Computed values

Q: What does LDA (VWN) give for TaNb4C5 (R-3m) (+1.5% biaxial strain in the (0001) plane) (remark: doubtful: the k-mesh, or the interpolation on it, may be too coarse)?
A: The density of states within about 0.2 eV of the Fermi level is 0.403 states/eV per atom.

Task: estimate the DFT-r2SCAN result for Cu₂CsBr₃ (Cmcm).
Answer: electron effective mass 0.35 m_e

Q: What does SevenNet-l3i5 (machine-learned potential) give for Co₂BaAs₂ (I4/mmm)?
A: The volume is 20.1 Å³/atom.

Task: estimate the SCAN result for Ti₃HfO₈ (Pm) ((001) in-plane biaxial strain of +2%, no out-of-plane cell relaxation).
Answer: hole mass (harmonic mean over directions) 2.401 m_e

Q: What does PET-MAD-S 1.6 (machine-learned potential) give for Li₂La (P6/mmm) (remark: without LO-TO splitting)?
A: The highest zone-center phonon is 302 cm-1.

Q: What does DFT-PBE give for CdO (Fm-3m) (+1.6% uniaxial strain along [110], other dimensions held)?
A: The mean distance to the nearest neighbour is 2.391 Å, the shortest distance from O to its first shell of neighbours is 2.391 Å and the longest distance from O to its first shell of neighbours is 2.411 Å.

Q: What does DFT-PBE give for Ca2TiRuO6 (P4/mmm) (on the lattice of Sr2TiRuO6)?
A: The mean distance to the nearest neighbour is 2.116 Å and the mean distance from the Ca site to its 12 nearest neighbours is 2.790 Å.

Q: What does PET-OMat-S (machine-learned potential) give for TiZrMn₂O₆ (R3) (+0.5% uniaxial deformation along [11̄00])?
A: The energy relative to the unstrained cell is 0.179 meV/atom and the uniaxial stress, positive in tension is 0.921 GPa.

Q: What does DFT (LDA) give for 14H-silicon carbide (remark: doubtful: it includes the strain energy of another functional's geometry)?
A: The formation energy is -0.24 eV/atom.
Experiment gives SiC (phase not stated) a formation enthalpy of -65.3 kJ/mol (298 K).

Task: estimate the SevenNet-0 (machine-learned potential) result for TaCo2 (Fd-3m).
Answer: volume 12.7 Å³/atom
As measured, it has a volume of 12.59 Å³/atom (diffraction).

Q: What does DFT-PBEsol give for ZrCe₃O₈ (C2/m) (biaxially strained by -1.5% in the (100) plane)?
A: The volume is 12.4 Å³/atom.

Task: estimate the DFT-HSE06 result for RbNbO₃ (rubidium niobate) (Amm2) (fixed KNbO₃ cell).
Answer: calculated band gap 3.23 eV

Q: What does PET-OMAD-S (machine-learned potential) give for CuHf (Pm3̄m) (remark: without LO-TO splitting)?
A: The highest zone-center phonon is 144 cm-1.

Task: estimate the PET-OMat-S (machine-learned potential) result for Mo₂NbTaAs₄ (Pm) (biaxially strained by -3.6% in the (001) plane).
Answer: volume 16.7 Å³/atom

Q: What does DFT (LDA) give for InSb (indium antimonide) (biaxially strained by +1.5% in the (001) plane)?
A: The lowest optical phonon at the zone centre (negative if imaginary) is 174.9 cm⁻¹.

Q: What does SevenNet-0 (machine-learned potential) give for Bi₂AlGa (P4̄m2) (+4.5% shear, axes [100] and [001]) (remark: without LO-TO splitting)?
A: The highest zone-center phonon is 257 cm-1.